When Ti5Si3 (space group P63/mcm) is calculated with HSEsol, the atomic volume is 14.8 A^3/atom. In the lab, Ti5Si3 (P63/mcm) shows a volume of 15.57 Å³/atom (diffraction).

When EuSe2 (space group I4/mcm) is calculated with r2SCAN0, the spin moment at the Eu site is 6.95 μB.